Simulation summary

At the PBE+D3(BJ) level, monoclinic niobium tetrachloride (NbCl4) (C2/m, monoclinic) (external pressure of 0.5 GPa) shows a volume of 24 Å³ per atom. In the lab, NbCl4 (C2/m) at ambient pressure shows a volume of 24.57 Å³/atom (diffraction). At the PW91 level, cubic perovskite CsCdF3 (Pm-3m) (-2.4% biaxial strain in the (001) plane) shows a calculated smallest direct gap of 4.713 eV. According to MACE-MPA-0 (machine-learned potential), cubic Mo2Co (Fm-3m, cubic) (remark: doubtful: the cell is unstable against strain in DFT) has an elastic constant C11 of 246.8 GPa, an elastic constant C12 of 200.4 GPa and an elastic constant C44 of -13.90 GPa. According to r2SCAN+rVV10, Nb2O5 (P2/m) has an energy relative to the Cmmm structure of -0.20 meV/atom. At the r²SCAN level, cubic KBiSn2O6 (Fm-3m, cubic) shows a calculated smallest direct gap of 1.708 eV. At the PBE+D3(BJ) level, a free-standing 2D crystal of zinc chloride (ZnCl2) (in-plane strain: +2%, biaxial) shows an electron affinity of 3.5 eV. According to EAM (force field), cubic FePtNi6 (Fm-3m, cubic) has a volume of 11 Å³ per atom. At the r²SCAN level, Pb2ZnSSe2 (I-4m2) shows a hole mass (harmonic mean over directions) of 0.577 m_e. At the GGA-PBEsol level, orthorhombic TiMoCo4 (Pmma, orthorhombic) shows a density of states within about 0.4 eV of the Fermi level of 1.535 states/eV per atom, a spin polarisation near the Fermi level of -10.28 % and a largest spin moment on one atom of 0.384 μB. According to PBE+D3, GaAlN2 (P3m1) (-1% biaxial strain in the (0001) plane) has an energy relative to the unstrained cell of 3.170 meV/atom and a mean in-plane stress, positive in tension of -4.554 GPa. At the r2SCAN+D3(BJ) level, monoclinic ordered PtS0.5Se1.5 (P2/m, monoclinic) shows a lattice constant a of 8.237 Å, a lattice constant b of 3.680 Å, a lattice constant c of 8.294 Å, a density of 8.863 g/cm³, a mean distance to the nearest neighbour of 2.459 Å and a β of the conventional cell of 100.8 °. At the r²SCAN level, monoclinic YScB4N6 (Cm, monoclinic) (remark: doubtful) shows a hole mass (harmonic mean over directions) of 0.809 m_e. At the vdW-DF-cx level, YSc2GaN4 (C2/m) (-3.6% uniaxial strain along [001], other dimensions held) (remark: doubtful: the gap is so narrow that the bands may be crossed or inverted) shows a calculated smallest direct gap of 0.135 eV. At the GGA-PBEsol level, orthorhombic Au3PdCu4Sn4 (Amm2, orthorhombic) (ε_[100] = -1.5%, uniaxial) shows a lattice constant a of 5.595 Å, a lattice constant b of 5.684 Å, a lattice constant c of 13.01 Å, a density of 11.45 g/cm³, a mean distance to the nearest neighbour of 2.655 Å and a shortest distance from Sn to its first shell of neighbours of 2.666 Å. At the GGA-PBEsol level, orthorhombic lithium chromium titanate (LiCrTiO4) (Imma, orthorhombic) ((010) plane strained biaxially by +2.4%) shows a lattice constant a of 5.920 Å, a lattice constant b of 5.828 Å, a lattice constant c of 8.419 Å, a density of 3.905 g/cm³, a mean distance to the nearest neighbour of 1.976 Å and a shortest distance from Cr to its first shell of neighbours of 1.988 Å. According to SevenNet-0 (machine-learned potential), trigonal Sc2Al5BN8 (P3m1, trigonal) has a volume of 11 Å³ per atom. According to GGA-PBE, cubic CuCr4AlTe8 (F-43m, cubic) (ε_[110] = +2.4%, uniaxial) has a volume of 27 Å³ per atom. According to GGA-PBEsol, tetragonal La2ScAlO6 (P4/mmm, tetragonal) (external pressure of 10 GPa) has a lattice constant a of 5.397 Å, a lattice constant c of 3.878 Å, a density of 6.553 g/cm³, a mean distance to the nearest neighbour of 2.032 Å, a shortest distance from Al to its first shell of neighbours of 1.822 Å and a longest distance from Al to its first shell of neighbours of 1.939 Å. According to CHGNet 0.3.0+D3(BJ) (machine-learned potential), zinc-blende gallium antimonide ((111) plane strained biaxially by -4.5%) (remark: without LO-TO splitting) has a highest zone-center phonon of 146 cm⁻¹. In experiments on GaSb (F-43m), the highest zone-centre phonon is 226 cm⁻¹ (by Raman scattering, on a bulk sample). According to PET-OMat-S (machine-learned potential), tetragonal ZrNbN2 (P4/mmm, tetragonal) (ε_[110] = -1%, uniaxial) has a lowest optical phonon at the zone centre (negative if imaginary) of -39.82 cm⁻¹. At the GGA-PBE level, monoclinic Al3As2PO12 (C2, monoclinic) (uniaxially strained by +1.6% along [001], zero transverse strain) shows an energy relative to the unstrained cell of 0.591 meV/atom and a uniaxial stress, positive in tension of 1.195 GPa. At the MACE-MPA-0 (machine-learned potential) level, In2GaAlO6 (R3) (+1.5% uniaxial strain along [0001]) shows a volume of 11 Å³ per atom. At the GGA-PBE level, monoclinic sodium ferrite (NaFeO2) (C2/m, monoclinic) ((001) plane strained biaxially by -0.75%) shows a largest spin moment on one atom of 3.774 μB, an energy relative to the unstrained cell of 1.194 meV/atom and a mean in-plane stress, positive in tension of -2.067 GPa. Experimentally, unstrained NaFeO2 (β, Pna21) has an ordered moment of 4.2 μB (for Fe, 290 K). According to LDA, α-germanium monosulfide has a volume of 19 Å³ per atom. As measured, it has a volume of 20.54 Å³/atom (diffraction).